According to MACE-MPA-0 (machine-learned potential), CdAg$_{2}$SiSe$_{4}$ in Aem2, No. 39 has a volume per atom of 26.7 Å³ per atom.
At the GFN1-xTB (tight binding) level, Ni$_{3}$PdSi$_{4}$ in Pm, No. 6 (+2.4% uniaxial strain along [001]) (remark: doubtful: it relaxed to a cell whose proportions differ from the given one's by over 8%) shows a volume per atom of 14.5 Å³ per atom.
At the DFT-LDA level, a freestanding sheet of BiSbS$_{3}$ (+0.75% uniaxial strain in its plane, at right angles to a shortest lattice vector) (remark: doubtful) shows an electron affinity of 5.31 eV.
According to DFT (r2SCAN), Ti2SiGe in C2/m (+2% biaxial strain in the (001) plane, other dimensions held) has an electronic DOS in a window of about ±0.2 eV centered on the Fermi energy of 0.548 states/eV per atom, a strain-induced change in total energy of 11.14 meV/atom and a half-trace of the in-plane stress tensor (compression negative) of 5.812 GPa.
At the DFT (r2SCAN) level, MnSiN$_{2}$ in Cm, No. 8 (-4.5% uniaxial strain along [001]) shows a largest single-site spin moment (m$_{max}$) of 3.255 μ_B.
According to DFT-LDA, InGa3N4 in P3m1 (+1% biaxial strain in the (0001) plane) has a strain-induced change in total energy of 2.755 meV/atom and a half-trace of the in-plane stress tensor (compression negative) of 3.562 GPa.
At the PET-OMAD-S (machine-learned potential) level, fluorite-type NiSi$_{2}$ (remark: without LO-TO splitting) shows a maximum zone-center phonon frequency (no LO-TO splitting) of 316 1/cm.
At the DFT (PBE) level, GaInAsSb in P3m1 (+1.5% biaxial strain in the (0001) plane) shows a strain-induced change in total energy of 4.066 meV/atom and a half-trace of the in-plane stress tensor (compression negative) of 1.413 GPa.
According to DFT-LDA, ScInO3 in P63/mmc has a volume per atom of 12.3 Å³ per atom.
According to DFT (r2SCAN), SnGe$_{3}$Se$_{4}$ in C2/m, No. 12 (-0.5% biaxial strain in the (001) plane) has a strain-induced change in total energy of 0.523 meV/atom and a half-trace of the in-plane stress tensor (compression negative) of -0.624 GPa.
According to DFT (PBEsol), Ni$_{3}$Co$_{4}$Fe$_{7}$ in P4/mmm, No. 123 (-1.5% uniaxial strain along [001]) has a total magnetic moment per atom of 1.98 μB/atom.
Experimentally, CdRb2Se2O6 (R-3m) has a band gap of 4.75 eV (powder, UV-vis diffuse reflectance). According to DFT (PBEsol), CdRb$_{2}$Se$_{2}$O$_{6}$ in R-3m, No. 166 has a theoretical band gap of 4.09 eV.
At the EAM (force field) level, Cu$_{2}$Ni$_{3}$Co$_{2}$ in Cm, No. 8 shows a G$_{VRH}$ of 72.41 GPa, a Hill Young's modulus E$_{H}$ of 188.3 GPa, a Poisson's ratio (Hill) of 0.300, an isotropic aggregate V$_{P}$ of 5.336 km/s, a transverse acoustic velocity v$_{T}$ in polycrystalline form of 2.852 km/s and a Θ$_{D}$ (elastic) of 423.6 K.
According to PET-OMat-S (machine-learned potential), Ge$_{3}$Si$_{5}$ in Pmm2, No. 25 (+3% biaxial strain in the (001) plane) has a strain-induced change in total energy of 16.31 meV/atom and a half-trace of the in-plane stress tensor (compression negative) of 3.871 GPa.
At the DFT-LDA level, GaB$_{4}$N$_{4}$P in R3m, No. 160 shows an electronic DOS in a window of about ±0.2 eV centered on the Fermi energy of 0.051 states/eV per atom.
According to r2SCAN+SOC, NbTaC$_{2}$ in P-6, No. 174 (-0.8% biaxial strain in the (0001) plane) has an electronic DOS in a window of about ±0.4 eV centered on the Fermi energy of 0.422 states/eV per atom.
According to DFT (r2SCAN), PdNiGe2 in Pmc21 has a lattice parameter a of 3.502 Å, a unit-cell edge length b of 6.074 Å, a unit-cell parameter c of 5.533 Å, a ρ of 8.759 g/cc, a ⟨d$_{NN}$⟩ of 2.396 Å and a d$_{min}$(Ge–first shell) of 2.370 Å.
According to DFT (PBE), Sn$_{2}$S$_{3}$Se in P3m1, No. 156 (remark: doubtful: it includes the strain energy of another functional's geometry) has a heat of formation of -0.29 eV atom⁻¹.
According to MS2, SnHfLaNaO$_{6}$ in I-4, No. 82 (+1.6% uniaxial strain along [110], other dimensions held) (remark: doubtful) has a harmonic average of the effective mass of holes over crystal directions of 1.795 m_e.
According to PBE+U, Cr$_{5}$La$_{3}$SiO$_{14}$ in P3, No. 143 has a volume per atom of 13.3 Å³ per atom.
At the PBE+D4 level, 6H-ZnS (started as P63mc (form 2)) (remark: doubtful: it includes the strain energy of another functional's geometry) shows an energy per atom referenced to form 1 in space group P63mc of -0.38 meV/atom.
At the r2SCAN+D3(BJ) level, CuSe2NbO7 in Cmcm shows an electron effective mass of 1.17 m_e.
At the DFT (PBE) level, PtNiSi2 in Pmn21 (+0.8% biaxial strain in the (100) plane) shows an electronic DOS in a window of about ±0.2 eV centered on the Fermi energy of 0.313 states/eV per atom, a strain-induced change in total energy of 1.119 meV/atom and a half-trace of the in-plane stress tensor (compression negative) of 1.546 GPa.
At the DFT (PBEsol) level, Pt$_{3}$CoSi$_{4}$ in Pm, No. 6 shows an electronic DOS in a window of about ±0.2 eV centered on the Fermi energy of 0.281 states/eV per atom.